Simulation summary

With PET-OMat-S (machine-learned potential), we obtain for Cr substituting for Zn in Cu2ZnSiS4 (space group Pmn21) (1 in 4) an energy of substitution of 1.07 eV. Calculations on Si substituting for Sb in In3SbS6 (space group P21/m) (1 in 4) with GGA-PBEsol (remark: doubtful: this method may have relaxed the cell to another structure than the given one) yield an energy of substitution of 0.54 eV. With r2SCAN meta-GGA, we obtain for a carbon-on-nitrogen substitution (CN) (next to 4 Al) in orthorhombic ordered Sc0.4Al0.6N (space group Imm2) (1-in-25 replacement) an energy of substitution of 4.59 eV. Calculations on a neutral molybdenum vacancy (VMo) (site 3 of 4) in trigonal ordered MoS1.75Te0.25 (space group P3m1) (relative to the pure elements, supercell of 36 atoms) with DFT-LDA (remark: doubtful: it includes the strain energy of another functional's geometry) yield a defect formation enthalpy ΔHf of 6.50 eV. With GGA-PBEsol, we obtain for orthorhombic Au2Pd2Ni3La2 (space group Fmm2) (remark: doubtful: the cell and its end members may not have kept one structure) an energy of mixing ΔE_mix (reference states: La2Ni3Pd4 and La2Ni3Au4, both in space group Fmmm) of -20.29 meV/atom. With r2SCAN meta-GGA, we obtain for a neutral tungsten vacancy (VW) (site 1 of 2) in orthorhombic NbW2TiO8 (space group Pmmm) (36-site supercell) an average displacement of first-nearest-neighbor atoms away from the defect site of 0.158 Å and a maximum host-atom displacement Δr_max of 0.196 Å. With r2SCAN+SOC, we obtain for Ir4Al (space group I4/m) an atomic volume of 14.1 Å³ per atom. Calculations on orthorhombic Al4CuPdY2 (space group Amm2) with optPBE-vdW (remark: doubtful: it includes the strain energy of another functional's geometry) yield a formation enthalpy of -0.65 eV atom⁻¹. Calculations on a (10-10)-oriented trigonal ZnMo2 surface (space group P-3m1) (19.1 Å thick) with MS1 (remark: doubtful: it includes the strain energy of another functional's geometry) yield an E_surf of 3.17 J m-2. With rVV10, we obtain for a sheet of Li2ThBr6 (space group P-31m) (2 layers) an ionisation energy of 7.49 eV. With r2SCAN meta-GGA, we obtain for a (110)-oriented tetragonal IrV8 surface (space group I4/mmm) (6.3 Å thick) an E_surf of 3.13 J m-2. With GAM, we obtain for a (110)-oriented tetragonal Ru3Ti2Zr surface (space group P4/mmm) (6.6 Å thick) an electron work function of 4.24 eV. Calculations on a (001)-oriented monoclinic Ta3Hf2 surface (space group C2/m) (5.8 Å thick) with r2SCAN meta-GGA yield an avg. NN distance rNN of 2.733 Å, a film thickness t from the outermost nuclear positions of 4.961 Å and a minimum interatomic distance of 2.593 Å. When VC (Fm-3m) is measured, the density is 5.8 g/cm³ (given as specific gravity). With r2SCAN meta-GGA, we obtain for WC-type VC an a-axis length of 2.838 Å, a c-axis length of 2.664 Å, a ρ_calc of 5.625 g/cm^3, an avg. NN distance rNN of 2.112 Å and a mean V–neighbor distance (6 nearest neighbors) of 2.112 Å. With r2SCAN meta-GGA, we obtain for SNAS (Sr3Al3Si2NbO14) an E_onset (α = 10 μm⁻¹) of 4.568 eV, a power reflection coefficient at 589 nm of 8.481 %, a refractive index at 589 nm of 1.822, an absorption index k at 589 nm of 0.000, a refractive index at 193 nm of 1.892 and an absorption index k at 193 nm of 0.411. Calculations on a freestanding sheet of 6H-PbI2 (3L) with PBE0@PBE yield an ionisation energy of 7.09 eV. With SevenNet-0 (machine-learned potential), we obtain for a (110)-oriented cubic Mn2NbHf surface (space group Fm-3m) (8.7 Å thick) an E_surf of 2.19 J m-2. Calculations on monoclinic LiH2N (space group C2/c) with HSE06+D3 yield a calculated energy gap of 4.09 eV. With WC, we obtain for a (100)-oriented tetragonal ordered Cd0.2Zn0.8O surface (space group I-4) (3.7 Å thick) a calculated lowest direct bandgap of 1.459 eV. Calculations on a (110) thin film of Pt8V (thickness of about 12 Å, with substitution of the outermost Pt by Pd) with r2SCAN meta-GGA yield an electron work function of 4.79 eV. With HSE06 hybrid DFT, we obtain for trigonal Re2NiO8 (space group P-3m1) a maximum site-projected spin moment of 1.749 Bohr magnetons. With MS0, we obtain for BaMgAg (space group Pnma) an electronic DOS in a window of about ±0.4 eV centered on the Fermi energy of 0.683 states/eV per atom. Calculations on the (100) surface of Zn5SSe2Te2 (space group I-4m2) (8.2 Å film) with optPBE-vdW (remark: doubtful: it includes the strain energy of another functional's geometry) yield an E_surf of 0.40 J m-2. In the lab, ZrN (Fm-3m) shows a = 4.578 Å (diffraction). Calculations on rock-salt ZrN (space group Fm-3m) with r2SCAN meta-GGA yield an a-axis length of 4.588 Å. Calculations on a (010)-oriented orthorhombic Zn3S2Te surface (space group Imm2) (11.9 Å thick) with GGA-PBEsol yield an E_vac − E_CBM of 3.76 eV. With HSE06 hybrid DFT, we obtain for the (110) surface of Rb2PdF3Cl (space group Amm2) (3.5 Å film) an avg. NN distance rNN of 2.215 Å, a film thickness t from the outermost nuclear positions of 2.503 Å and a minimum interatomic distance of 1.954 Å. Calculations on monoclinic BiScS2 (space group C2/c) with r2SCAN-L yield an atomic volume of 24.7 Å³ per atom. Calculations on V5WRu4 (space group P4/mmm) with SevenNet-l3i5 (machine-learned potential) yield an atomic volume of 13.9 Å³ per atom. With MACE-MPA-0+D3(BJ) (machine-learned potential), we obtain for a (100)-oriented orthorhombic CdBeSe2 surface (space group Pna21) (13.5 Å thick) an E_surf of 0.52 J m-2. Calculations on the (010) surface of CaRh2B2 (space group Fddd) (9.2 Å film) with r2SCAN+SOC yield an electron work function of 4.22 eV. With EV93, we obtain for a (110)-oriented tetragonal Ag3Y2Ba surface (space group P4/mmm) (5.2 Å thick) (remark: doubtful) an electronic DOS in a window of about ±0.2 eV centered on the Fermi energy of 1.188 states/eV per atom. Calculations on a (11-20)-oriented rhombohedral In2AgSr surface (space group R-3m) (4.7 Å thick) with HSE06 hybrid DFT yield an electron work function of 3.56 eV.